First-principles data

At the r2SCAN+SOC level, rhombohedral C4 Mo1 Ti3 (R-3m, #166) shows a density of states within about 0.4 eV of the Fermi energy of 0.278 states/eV per atom.
According to r2SCAN+rVV10, a (110)-oriented cubic Li1 Mg1 Pt1 Sb1 surface (F-43m, #216) (6.9 Å slab) has a WF of 2.49 eV.
According to r2SCAN+rVV10, a (110)-oriented orthorhombic ordered Mg0.25Zn0.75O surface (Cmcm, #63) (11.0 Å slab) has a calculated E_g^dir of 1.914 eV. When Mg0.25Zn0.75O (alloy, P63mc) is measured, the band gap is 3.83 eV (film, optical absorption).
At the GGA-PBEsol level, tetragonal Ir5 Ru4 V4 (I4/m, #87) shows a lowest ω_opt(Γ) (< 0 if imaginary) of 78.35 cm⁻¹.
At the TM level, a ruthenium substitutional on iron in trigonal Fe2 Si3 (P-3m1, #164) (site fraction 1/18) shows a density of states within about 0.4 eV of the Fermi energy of 0.613 states/eV per atom.
According to HSE06+D3, monoclinic Se10 Ta1 V3 (Pm, #6) has a mixing energy relative to V2Se5 and Ta2Se5 in the Pmmn structure of 3.976 meV atom⁻¹.
According to BEEF-vdW, monoclinic Se5 Sr1 Y4 (C2/m, #12) has a density of states within about 0.2 eV of the Fermi energy of 0.423 states/eV per atom.
According to LDA, a chlorine substitutional on carbon (site 5 of 7) in rhombohedral C7 Nb3 Ta1 Ti3 (R3m, #160) (14.3% Cl doping) has a density of states within about 0.4 eV of the Fermi energy of 0.377 states/eV per atom.
According to r²SCAN, a neutral C interstitial in Si5C3 (P3m1) (32-atom cell) has a largest host-atom relaxation distance of 0.993 angstrom.
At the GGA-PBEsol level, hexagonal As1 Cs2 Na1 (P63/mmc, #194) (remark: doubtful: it relaxed to a cell whose proportions differ from the given one's by over 8%) shows a formation energy of -0.35 eV/atom.
At the rMS-RPBEl level, tetragonal Rh4 Ta1 (I4/mmm, #139) shows a density of states within about 0.4 eV of the Fermi energy of 1.044 states/eV per atom.
According to PET-OMAD-S (machine-learned potential), a neutral ruthenium vacancy defect (site 3 of 7) in monoclinic Nb2 Ru7 Ta2 Ti3 (Pm, #6) (relative to the pure elements, supercell of 28 atoms) has a formation energy E_f of 2.30 eV.
At the r2SCAN+SOC level, orthorhombic Au1 Mg2 Sr1 (Cmcm, #63) shows a formation energy of -0.52 eV/atom.
According to r²SCAN, a neutral copper antisite on the antimony site in orthorhombic Ag1 Cu1 S4 Sb1 (Imma, #74) (28-atom supercell) has an average outward displacement of the defect's nearest neighbors of -0.124 angstrom and a largest host-atom relaxation distance of 0.183 angstrom.
At the AM05 level, L12 PtNi3 (Pm-3m) shows a density of states within about 0.4 eV of the Fermi energy of 1.544 states/eV per atom, a spin polarization P close to the Fermi level of -49.23 % and a largest local magnetic moment (spin contribution) of 0.679 μB.
According to GGA-PBEsol, a (100)-oriented tetragonal Cd1 Se5 Sn4 surface (I4/m, #87) (14.0 Å slab) has a VBM depth below vacuum of 4.15 eV.